Calculated properties

Compound & Space group & Case & experiment & Theory & Remark & Result \\
\hline
Pb & I4/mmm, no. 139 & - & Pb (Fm-3m): density 11.342 g/cm³ (near STP) & DFT (PBEsol) & - & density 11.46 g/cm³; mean distance to the nearest neighbour 3.408 Å; lattice constant a 4.121 Å; lattice constant c 3.536 Å; mean distance from the Pb site to its 14 nearest neighbours 3.630 Å \\
Pt$_2$ZrSi$_2$ & I4/mmm, no. 139 & - & - & HSE06 hybrid DFT & - & density of states within about 0.2 eV of the Fermi level 0.450 states/eV per atom \\
InPS & C2/m, no. 12 & - & - & LDA+SOC & - & theoretical band gap 0.65 eV \\
CoRu$_3$WSi$_5$ & P4mm, no. 99 & - & - & HSE06 hybrid DFT & - & lowest optical phonon at the zone centre (negative if imaginary) 56.84 cm⁻¹ \\
InPt$_2$Cr & P4/mmm, no. 123 & (001) in-plane biaxial strain of -2.4% & - & PBEsol+DMFT & - & largest lasting moment of a d shell in the paramagnet 4.180 μB; largest instantaneous moment of a d shell 4.290 μB \\
Zn$_3$Cd$_3$S$_2$Te$_4$ & P3m1, no. 156 & - & - & DFT-LDA & - & volume 26.6 Å³/atom \\
Cu$_2$Mg$_2$Sr & I4/mmm, no. 139 & - & - & HISS & - & density of states within about 0.2 eV of the Fermi level 0.465 states/eV per atom; shear modulus (Hill average) 10.56 GPa; Young's modulus (Hill average) 29.13 GPa; elastic constant C11 44.17 GPa; elastic constant C12 39.77 GPa; elastic constant C13 35.27 GPa \\
Mn4Rh4CoIr3Si4 & P-43m & - & - & HSE06 hybrid DFT & doubtful: it includes the strain energy of another functional's geometry & formation energy -0.78 eV/atom \\
TiSi2C3 & Cmc21 & - & - & DFT (PBEsol) & - & theoretical band gap 1.38 eV \\
tetragonal IrTi & - & - & - & HSE12s+SOC & - & density of states within about 0.2 eV of the Fermi level 0.594 states/eV per atom; mean Fermi velocity 5.489 10⁵ m/s \\
CuEuAs & P4/nmm, no. 129 & - & - & HSE06 hybrid DFT & doubtful: it includes the strain energy of another functional's geometry & energy relative to the I41md structure 48.36 meV/atom \\
rutile TaO$_2$ & P4$_2$/mnm, no. 136 & - & - & r2SCAN meta-GGA & - & density of states within about 0.2 eV of the Fermi level 0.356 states/eV per atom \\
Cd2HfTiO6 & R3 & - & - & r2SCAN meta-GGA & - & volume 12.5 Å³/atom \\
Ir$_4$FeBa$_2$Ge$_3$ & P-4m2, no. 115 & - & - & DFT (PBEsol) & - & volume 19.1 Å³/atom \\
HfNbSe4 & P-3m1 & - & - & DFT-LDA & - & density of states within about 0.4 eV of the Fermi level 0.397 states/eV per atom \\
GeS$_2$ & P4$_2$/nmc, no. 137 & - & - & B3PW91 & - & theoretical smallest direct gap 2.481 eV \\
L10 AlTi & - & strained +4.5% in shear between [110] and [001] & - & PET-OMAD-S (machine-learned potential) & - & energy relative to the unstrained cell 10.92 meV/atom; shear stress 4.930 GPa \\
GaAl$_4$Pt & P4/mmm, no. 123 & - & - & HSE06 hybrid DFT & - & formation energy -0.56 eV/atom \\
SnCdO$_2$ & Imma, no. 74 & - & - & HSE06+D3 & - & lattice constant a 5.502 Å; lattice constant b 5.798 Å; lattice constant c 8.710 Å; density 6.290 g/cm³; mean distance to the nearest neighbour 2.186 Å \\
LiSb3O4Br2 & Amm2 & on the lattice of LiSb3O4Cl2 & - & B1WC & - & theoretical band gap 2.50 eV \\
Mn$_2$Ge & P6$_3$/mmc, no. 194 & uniaxially strained by -3% along [0001] & - & PBEsol+SOC & - & density of states within about 0.2 eV of the Fermi level 1.005 states/eV per atom; largest spin moment on one atom 1.923 μB; largest orbital moment on one atom, in size 0.032 μB \\
LaCmBr$_3$Cl$_3$ & P-6, no. 174 & uniaxially strained by +3% along [11-20] & - & HSE06 hybrid DFT & - & largest spin moment on one atom 6.788 μB \\
Cu$_6$Co & R-3, no. 148 & - & - & PBEsol+DMFT & - & largest lasting moment of a d shell in the paramagnet 1.120 μB; largest instantaneous moment of a d shell 1.636 μB; mass enhancement of the quasiparticles 2.950 \\
C$_{32}$H$_{34}$N$_2$O$_2$S$_2$ & P-1, no. 2 & P = 4.5 GPa & C32H34N2O2S2 (P-1) at ambient pressure: volume 9.44 Å³/atom (173 K, diffraction) & r²SCAN+rVV10 & - & volume 7.4 Å³/atom \\